Sr3NiO4 (Pm-3m) (on the lattice of Sr3PbO4) was studied in PBEsol+SOC, where its maximum local spin moment equals 1.458 μB and its maximum absolute site-resolved orbital moment m_orb equals 0.291 μB.
Within rVV10, C6H8N10O10 (P-1) (+1% biaxial strain in the (001) plane) is found to have a cell volume per atom of 10 Å^3/atom. As measured, unstrained C6H8N10O10 (P-1) has a volume of 10.11 Å³/atom (173 K, diffraction).
intermetallic Mn2Fe2PtNi3 (I4mm) was studied in DFT (LDA), where its electronic density of states near the Fermi level (within about 0.2 eV) equals 1.333 states/eV per atom, its spin polarisation of the electronic states near the Fermi level equals 27.33 % and its maximum local spin moment equals 2.378 μB.
Within PBE0, intermetallic FeGaAl (I4mm) is found to have a theoretical direct gap Eg,dir of 2.139 eV.
Within r²SCAN+SOC, intermetallic TaTiWMo5 (I4mm) is found to have a formation enthalpy of -0.1 eV atom⁻¹.
Within DFT-PBEsol, intermetallic Nb2Co3Ir (R-3m) is found to have a cell volume per atom of 13 Å^3/atom.
Ag5Zn2 (P-1) was studied in DFT (r2SCAN), where its electronic density of states near the Fermi level (within about 0.2 eV) equals 0.260 states/eV per atom.
xenon (Fm-3m) was studied in r²SCAN+D4+SOC, where its cell volume per atom equals 62 Å^3/atom.
titanium vanadium platinum sulfide (TiVPtS6) (Cm) (-1% (010) biaxial strain) was studied in rev-vdW-DF2, where its cell volume per atom equals 18 Å^3/atom.
potassium silver gold selenide (K2AgAuSe2) (P-6m2) was studied in DFT-PBEsol, where its wavenumber of the lowest-lying optical phonon at the Brillouin zone centre (negative if imaginary) equals 37.31 cm^-1.
GaAlPAs (P3m1) ((0001) in-plane biaxial strain of +3%, no out-of-plane cell relaxation) was studied in QSGW, where its theoretical direct gap Eg,dir equals 2.053 eV.
Within TASK, Sc2Si4O11 (P-1) is found to have a theoretical E_gap of 5.7 eV.
Within hybrid DFT (HSE06), SnTi3Se6Te2 (P3m1) (at 4.5 GPa) is found to have an electronic density of states near the Fermi level (within about 0.4 eV) of 0.273 states/eV per atom.
intermetallic MnNi2 (P2_1/m) (under uniaxial strain of +1.5% in the [100] direction) was studied in SevenNet-0 (machine-learned potential), where its cell volume per atom equals 11 Å^3/atom.
cristobalite-like GeSe2 (I-42d) was studied in hybrid DFT (HSE06), where its theoretical direct gap Eg,dir equals 2.840 eV. Experiment gives GeSe2 (P21/c) a band gap of 2.5 eV (crystalline).
Within DFT-PBEsol, intermetallic Ni5Sn (C2/m) (opposite spins on successive (010) layers) is found to have a net spin moment of 0.0 μB per atom.
intermetallic Pd4AgAuSn2 (P4/nmm) was studied in DFT-PBEsol (remark: doubtful: two programs disagree under PBEsol), where its optical reflectance for 589 nm light equals 48.53 %, its refractive index at 589 nm equals 1.558 and its refractive index at 193 nm equals 1.633.
intermetallic Ta3Ni4 (I4/mmm) was studied in OFR2, where its electronic density of states near the Fermi level (within about 0.2 eV) equals 0.500 states/eV per atom.
Within MACE-MPA-0 (machine-learned potential), ordered Ge1.5Si1.5C4 (R3m) (remark: without LO-TO splitting) is found to have a top zone-centre optical mode of 898 cm^-1.
Nb2Ta2SSe7 (P3m1) was studied in HSE06+D3(BJ) (remark: doubtful: it includes the strain energy of another functional's geometry), where its formation enthalpy equals -0.9 eV atom⁻¹.
intermetallic Mn2CoPt2Ni3 (Amm2) was studied in PBEsol+DMFT, where its theoretical E_gap equals 0.0 eV.
intermetallic PtNi3 (I4/mmm) (in the ferromagnetic phase) was studied in SCAN+rVV10, where its theoretical E_gap equals 0.0 eV.
Within DFT-PBEsol, YbLa2O4I (P4/mmm) is found to have an elastic modulus C44 of 15.36 GPa, an isotropic Poisson ratio (VRH) of 0.285, a polycrystalline longitudinal sound velocity of 3.663 km s⁻¹, a S-wave velocity of the polycrystalline material of 2.009 km s⁻¹ and an elastic-constant Debye temperature TD of 249.3 K.
Within MS1, intermetallic CoNi2Zn (P4/mmm) is found to have a cell volume per atom of 11 Å^3/atom.